First-principles data

- LiPbWF8 (I-4, No. 82): r2SCAN+U site-projected magnetic moment of W 0.50 μB
- WPd6Al (P4/mmm, No. 123): r²SCAN site-projected magnetic moment of W 0.43 μB
- CsNaMnCl6 (P312, No. 149): r2SCAN+U+rVV10 site-projected magnetic moment of Mn 3.15 μB, site-projected magnetic moment of Cl -0.05 μB
- Sc2Fe3Ge4 (Fmmm, No. 69): r²SCAN site-projected magnetic moment of Sc -0.23 μB, site-projected magnetic moment of Ge -0.03 μB
- Ti5FeCo4 (P4/mmm, No. 123): r²SCAN site-projected magnetic moment of Fe 1.47 μB
- Rb2NaNpCl6 (P2_1/c, No. 14): r2SCAN+U site-projected magnetic moment of Np 3.70 μB
- V6MnIn (Pm-3, No. 200): r²SCAN site-projected magnetic moment of V 0.41 μB, site-projected magnetic moment of Mn -2.89 μB
- Rb3Li2AgF9 (P-3m1, No. 164): r²SCAN site-projected magnetic moment of Ag 0.46 μB
- V6WRu5 (Cmmm, No. 65): r²SCAN site-projected magnetic moment of W -0.27 μB
- Fe10OF19 (P1, No. 1): r2SCAN+U site-projected magnetic moment of O 0.23 μB
- Pa3Sb4 (I-43d): r2SCAN+rVV10 site-projected magnetic moment of Pa 0.85 μB, site-projected magnetic moment of Sb -0.06 μB
- LaYAl2 (Amm2, No. 38): r²SCAN site-projected magnetic moment of La 0.05 μB, site-projected magnetic moment of Y 0.06 μB
- GaNpO (Pmmn, No. 59): r²SCAN site-projected magnetic moment of Np 3.38 μB, site-projected magnetic moment of O -0.04 μB
- Mg3Co2Ga (Fd-3m): r²SCAN site-projected magnetic moment of Ga -0.03 μB
- Fe3Ni2 (R-3m, No. 166): r²SCAN site-projected magnetic moment of Ni 0.81 μB; vs observed: Fe0.6Ni0.4 (alloy, Fm-3m): ordered moment 0.83 μB (polycrystal, for Ni, 298 K, disordered, neutron scattering)
- hexagonal MnFeP: r²SCAN site-projected magnetic moment of Mn 3.14 μB, site-projected magnetic moment of Fe 1.51 μB; vs observed: MnFeP (Pnma): ordered moment 2.6 μB (for Mn), ordered moment 0.5 μB (for Fe)